Calculated properties

crystal  space group  experiment  functional  calculated Eg^dir [eV]
GaAlO3  Cm, No. 8  GaAlO3 (alloy, R-3c): band gap = 6.45 eV (film, XPS energy-loss onset)  PBE+D3(BJ)  3.292
HfGeSi4N8  I-4, No. 82  -  PBE0  4.432